Calculated properties

Crystal, Space group, Method, Calculated direct band gap [eV], Median of the optical transition energies [eV], experiment
Nb2SrO6, Pmma, M06-SX, 4.578, 8.810, "Nb2SrO6 (P21/c): band gap 4.18 eV (powder, UV-vis diffuse reflectance absorption edge)"